Formula & Space group & System & Theory & Remark & Volume per atom [A^3/atom] & measured \\
\hline
InScLu2N & P4/mmm & - & BEEF-vdW & - & 19.9 & - \\
Cd4SSeTe2 & Fmm2 & - & DFT-PBEsol & - & 30.2 & - \\
Sn2Ca3BaSb4 & C2 & under an applied pressure of 1 GPa & DFT-r2SCAN & - & 30.7 & - \\
Cd8Mg2S6TeSe3 & Pm & under an applied pressure of 4 GPa & DFT-PBEsol & - & 24.5 & - \\
Ti3HfSe8 & C2/m & +1.5% biaxial strain parallel to (001) & GFN1-xTB (tight binding) & doubtful: it relaxed to a cell whose proportions differ from the given one's by over 8% & 20.9 & - \\
AuAg2Te2 & C2/m & +2.4% biaxial strain in the (010) plane & PET-MAD-S 1.6 (machine-learned potential) & - & 25.6 & - \\
Pb4Ni3Pt2 & P3m1 & - & DFT-HSE06 & - & 18.8 & - \\
Cs4Na4Tl4BiSb3 & R3m & - & PET-OMat-S (machine-learned potential) & - & 42.2 & - \\
β-GaSe & P63/mmc & +1% uniaxial strain along [11-20] & HSE06+D3 & - & 25.2 & unstrained GaSe (P63/mmc): volume = 24.13 Å³/atom (diffraction) \\
HfWS2Te2 & P-3m1 & -0.5% biaxial strain parallel to (0001) & r2SCAN+D3(BJ) & - & 22.1 & - \\
NbSn2HfS8 & C2/m & - & DFT-r2SCAN & - & 23.4 & - \\
ZrNi2In3 & P6/mmm & - & vdW-DF2 & - & 20.6 & - \\
CsYHgSe3 & Cmcm & +1.5% uniaxial strain along [010] & DFT-HSE06 & - & 32.5 & unstrained CsYHgSe3 (Cmcm): volume = 30.65 Å³/atom (153 K, diffraction) \\
CdAgCuGeSe2Te2 & P1 & +2% [010] uniaxial strain & PET-MAD-S 1.6 (machine-learned potential) & - & 27.5 & - \\
Zn4Au5Ge & P4/mmm & - & DFT-r2SCAN & - & 16.2 & - \\
FePt2Ni & P4/mmm & +0.5% uniaxial strain along [100] & DFT-PBEsol & - & 13.2 & - \\
PdCo2CrN & P4/mmm & +1.6% [001] uniaxial strain & DFT-r2SCAN & - & 11.4 & - \\
VAu3SSe3 & R3m & - & DFT-PBEsol & - & 25.6 & - \\
Ir2Mo5Ti & P-4m2 & +3% [100] uniaxial strain & MACE-MPA-0 (machine-learned potential) & - & 15.4 & - \\
TiCu4 & I4/m & - & EAM (force field) & - & 12.9 & - \\
Cr3Ti3CN5 & P3m1 & - & DFT-PBEsol & - & 8.9 & - \\
VTa2HfC3 & R3m & -1% biaxial strain parallel to (0001) & DFT-PBEsol & - & 11.8 & - \\
B1 CdSe & - & -1.5% [001] uniaxial strain & OFR2 & - & 22.3 & unstrained CdSe (P63mc): volume = 28.05 Å³/atom (diffraction) \\
Ni12Pt3Fe & P4/mmm & under an applied pressure of 2 GPa & EAM (force field) & - & 11.2 & - \\
α-quartz GeO2 & P3121 & -1% uniaxial strain along [0001] & DFT-HSE06 & - & 14.0 & unstrained GeO2 (P3221): volume = 13.53 Å³/atom (diffraction) \\
WAs & Cmcm & +1.5% biaxial strain parallel to (001) & DFT-HSE06 & - & 15.9 & - \\
AlRhNbLi & F-43m & - & DFT-HSE06 & - & 14.2 & - \\
chloranil (C6Cl4O2) & - & under an applied pressure of 4.5 GPa & r2SCAN+D3(BJ) & - & 13.8 & C6Cl4O2 (P21/c) at ambient pressure: volume = 17.01 Å³/atom (100 K, diffraction) \\
Ga3Co6Fe & P2_1/m & -1.5% [100] uniaxial strain & DFT-PBEsol & - & 11.2 & - \\
PtCu3Ag3 & Cmcm & -0.5% biaxial strain parallel to (100) & optPBE-vdW & - & 15.1 & - \\
ScP & P-6m2 & -1.5% [11-20] uniaxial strain & CHGNet 0.3.0 (machine-learned potential) & - & 19.8 & unstrained ScP (Fm-3m): volume = 18.74 Å³/atom (diffraction) \\
PtS2 & Pnnm & - & DFT-r2SCAN & - & 18.0 & PtS2 (P-3m1): volume = 18.26 Å³/atom (diffraction) \\